crystal  space group  case  method  remark  result  measured
Ba2CdH6  P-3m1  with the lattice vectors of Ba2MgH6  DD-PBE0  -  theoretical band gap 2.65 eV  -
Br4GaHg  P-1  -  r²SCAN+D3(BJ)+SOC  -  energy of formation -1.00 eV per atom  -
CoGaMn2  F-43m  ε_biax = +3.6% in the (001) plane, all other strains zero  SevenNet-l3i5 (machine-learned potential)  -  lowest optical phonon at the zone centre (negative if imaginary) 33.83 cm⁻¹  -
BSe  P-3m1  with the lattice vectors of BS  HSE06+D3(BJ)  -  theoretical smallest direct gap 4.336 eV  -
OSc3Ta  Pm-3m  -  PBEsol  -  volume 16.7 Å³ per atom  -
F6PdSc  P-1  -  PET-OMat-S (machine-learned potential)  -  bulk modulus 20 GPa  -
In2MgSe4  I-42m  biaxially strained by +1.6% in the (110) plane  HISS  -  lowest optical phonon at the zone centre (negative if imaginary) 68.52 cm⁻¹  -
Al7GaN8  Cmmm  biaxially strained by +2% in the (001) plane  PBEsol  without LO-TO splitting  top optical phonon 724 cm⁻¹  -
chalcopyrite BeGeP2  -  -  PBEsol  without LO-TO splitting  top optical phonon 617 cm⁻¹  -
PtSc3Si2Zn3  P-62m  -  PET-MAD-S 1.6 (machine-learned potential)  -  energy of formation -0.83 eV per atom  -
NbMo4Pt2Cu  P-4m2  -  vdW-DF-cx  -  density of states within about 0.2 eV of the Fermi level 0.769 states/eV per atom  -
Cu2LaMg  Fm-3m  -  HSE06  -  theoretical band gap 0.00 eV  -
As3B5N2  R3m  under 3 GPa  PBEsol  without LO-TO splitting  top optical phonon 1099 cm⁻¹  -
GaSnZn2Zr2  P-6m2  -  optPBE-vdW  -  volume 18.9 Å³ per atom  -
B2 AlFe  -  -  r²SCAN  -  density 5.936 g/cm³; mean distance to the nearest neighbour 2.469 Å; lattice constant a 2.851 Å; mean distance from the Fe site to its 12 nearest neighbours 2.596 Å  density = 5.6 g/cm³, a = 2.9 Å (CsCl type)
CsI12Pb4Rb3  Pm  -  r²SCAN  doubtful  hole mass (harmonic mean over directions) 0.900 m_e  -
C5GeSi4  Imm2  -  PET-OMat-S (machine-learned potential)  without LO-TO splitting  top optical phonon 858 cm⁻¹  -
Cu3O6ScY2  C2/m  -  r²SCAN  -  static permittivity 11.2  -
LaSnZn  I4/mmm  -  MS-PBEl  doubtful: it includes the strain energy of another functional's geometry  energy of formation -0.57 eV per atom  -
CuHfPtZn  F-43m  with the lattice vectors of TaPtCuZn  PBEsol  -  lowest optical phonon at the zone centre (negative if imaginary) 118.3 cm⁻¹  -
HfIrLiSn  F-43m  -  r²SCAN  -  hole mass (harmonic mean over directions) 0.622 m_e  -
AgAu3Zn4  R-3m  -  HSE06  -  bulk modulus 115 GPa  -
NiAs-type MgO  -  -  PBEsol  -  volume 9.5 Å³ per atom  MgO (Fm-3m): volume = 9.31 Å³/atom (296 K, diffraction)
SrMgC2O6  R-3  +1% biaxial strain in the (0001) plane  PBEsol  -  lowest optical phonon at the zone centre (negative if imaginary) 89.23 cm⁻¹; mean electronic relative permittivity 2.771; long-wavelength refractive index (mean over directions) 1.665; birefringence (extraordinary less ordinary index) -0.188  -